Computed values

SnPb4S5 (R-3m, no. 166), Br_{S} defect (site 1 of 3), 20% Br doping
functional: DFT (PBE)
unit cell dimension a: 4.142 Å
unit-cell parameter c: 56.94 Å
average distance from the dopant site to its 6 nearest neighbors: 3.312 Å
relative change in volume per atom: 5.688 %

CdZnSSe (R3m), (11-20) surface, 4.1 Å film
functional: HSE06@PBE
calculated energy gap: 3.18 eV
experiment: Cd0.5Zn0.5S0.5Se0.5 (wurtzite, P63mc): band gap 2.45 eV (film, 300 K, optical transmission)

NbWS3Se (P1)
functional: rVV10
density of states within about 0.4 eV of the Fermi energy: 0.499 states/eV per atom

NbTaTiC3 (P3m1, no. 156)
functional: DFT (r2SCAN)
density of states within about 0.4 eV of the Fermi energy: 0.307 states/eV per atom

Al2In2P3As (Pm, no. 6), Se_{As} defect, 1 in every 4 substituted
functional: DFT (r2SCAN)
unit cell dimension a: 7.002 Å
unit cell dimension b: 4.045 Å
unit-cell parameter c: 7.086 Å
average distance from the dopant site to its 4 nearest neighbors: 2.625 Å
relative change in volume per atom: 0.444 %

fergusonite NbYO4 (C2/c, no. 15), N_{O} defect (3-fold site), 6.25% N doping
functional: optB86b-vdW
M_tot per cell: 1 μB
largest local magnetic moment (spin contribution): 0.467 μB

W3Ge2Si4 (010) surface (C2/m, no. 12), 6.9 Å thick layer
functional: DFT (PBEsol)
surface energy: 2.31 J/m2

Hf4ScN5 (001) surface (I4/m, no. 87), 6.8 Å thick layer
functional: DFT (PBE)
surface energy: 1.44 J/m2

Ni2Co6SiGe3 (Pm, no. 6)
functional: MACE-MPA-0 (machine-learned potential)
E_f: -0.26 eV/atom

beta-GaN (110) surface, 9.7 Å thick layer
functional: DFT (PBE)
VBM depth below vacuum: 5.76 eV
experiment: GaN (P63mc): ionisation energy 7.5 eV (p-type; sum of electron affinity and band gap)

BiYCd2O4Br2 (Pm, no. 6)
functional: DFT (PBEsol)
E_f: -1.69 eV/atom

GeSi6 (P1, no. 1)
functional: DFT (PBEsol)
unit cell dimension a: 3.875 Å
unit cell dimension b: 6.700 Å
unit-cell parameter c: 11.60 Å

Y2NP (R-3m, no. 166)
functional: DFT (PBE)
density of states within about 0.4 eV of the Fermi energy: 0.147 states/eV per atom

ZnF2 (Pbcn, no. 60), V_{Zn}^0 defect, simulation box of 24 atoms
functional: r2SCAN+rVV10
calculated largest eigenvalue gap in the neighborhood of the Fermi level: 4.740 eV
calculated energy gap between occupied and unoccupied states: 0.000 eV
experiment: undoped ZnF2 (P42/mnm): band gap 7.0 eV

Ge2SbAuTe5 (P3m1, no. 156), Cd_{Sb} defect, 1 in every 4 substituted
functional: rev-vdW-DF2
substitutional energy: -0.43 eV

SiO2 (P1, no. 1), V_{O}^0 defect (site 3 of 8), 24-atom simulation cell, O-rich chemical potentials
functional: DFT (PBEsol)
defect formation enthalpy ΔHf: 5.68 eV

Co2MoB4 (001) surface (Immm, no. 71), 6.2 Å thick layer
functional: DFT (PBE)
average distance from each atom to its closest neighbor: 1.937 Å
z_max − z_min of the slab's atomic positions: 4.472 Å
shortest interatomic distance: 1.800 Å

Pb3Sn2Ge3Te2Se6 (Cm, no. 8)
functional: hybrid DFT (HSE06)
calculated energy gap: 1.23 eV

WMoSb2 (P-6m2)
functional: PET-OMat-S (machine-learned potential)
remark: without LO-TO splitting
highest optical phonon frequency at Γ: 230 1/cm

face-centered cubic Pd, Ag_{Pd} defect, 1 in every 27 substituted
functional: DFT (r2SCAN)
density of states within about 0.4 eV of the Fermi energy: 1.680 states/eV per atom

TaTe2 (P6_3/mmc, no. 194), 2D slab, 3L
functional: PBE+D3(BJ)
work function φ: 5.01 eV

SnTiPb2O6 (Fm-3m, no. 225)
functional: DFT (PBE)
Poisson's ratio (Hill): 0.380
polycrystalline longitudinal sound velocity: 5.021 km s⁻¹
speed of sound (shear waves, polycrystal): 2.206 km s⁻¹
Debye temperature derived from elastic moduli: 313.2 K

gamma-MoC (11-20) surface (P-6m2, no. 187), 8.7 Å thick layer
functional: MACE-MPA-0 (machine-learned potential)
surface energy: 3.20 J/m2

AgTh2, (101)-oriented film, ca. 9 Å thick, outermost silver exchanged for zinc
functional: DFT (r2SCAN)
work function φ: 3.24 eV